How well do first-principles methods describe layered perovskite Sr2RuO4 (I4/mmm)?

Density
- calculated, DFT-r2SCAN: 5.88 g/cm³
- calculated, DFT-PBEsol: 6.048 g/cm³
- calculated, DFT-PBE: 5.806 g/cm³
- calculated, revTPSS: 5.92 g/cm³
- measured: 5.911 g/cm³ (K2NiF4 type)

C66
- calculated, DFT-HSE06: 58.9 GPa
- calculated, r²SCAN0: 62 GPa
- calculated, DFT-r2SCAN: 58.1 GPa
- calculated, BLYP: 51.9 GPa
- calculated, DFT (LDA): 63.4 GPa
- calculated, r²SCAN+D4: 59 GPa
- calculated, DFT-PBE: 55.7 GPa
- calculated, vdW-DF2: 53.1 GPa
- calculated, DFT-PBEsol: 59.5 GPa
- calculated, MS2: 50.6 GPa
- calculated, r²SCAN+D3: 59.6 GPa
- calculated, PBE0: 58.8 GPa
- calculated, revPBE: 52 GPa
- calculated, HSEsol: 59.2 GPa
- measured: 61.2 GPa (300 K, resonant ultrasound spectroscopy)
- measured: 65.5 GPa (tetragonal layered perovskite, single crystal, 4 K, resonant ultrasound spectroscopy)

C13
- calculated, BEEF-vdW: 69.2 GPa
- calculated, HSEsol: 76 GPa
- calculated, DFT-HSE06: 74.8 GPa
- calculated, DFT-PBEsol: 75.8 GPa
- calculated, DFT-r2SCAN: 79.4 GPa
- calculated, SCAN: 84.8 GPa
- calculated, optB86b-vdW: 73.3 GPa
- calculated, vdW-DF-cx: 75 GPa
- calculated, r²SCAN+D4: 80 GPa
- calculated, DFT-PBE: 71.1 GPa
- calculated, DFT (LDA): 82.2 GPa
- calculated, revPBE+D3: 68.5 GPa
- calculated, PBE0: 72.4 GPa
- calculated, r²SCAN+rVV10: 79.6 GPa
- measured: 71 GPa (300 K, resonant ultrasound spectroscopy)
- measured: 85 GPa (tetragonal layered perovskite, single crystal, 4 K, resonant ultrasound spectroscopy)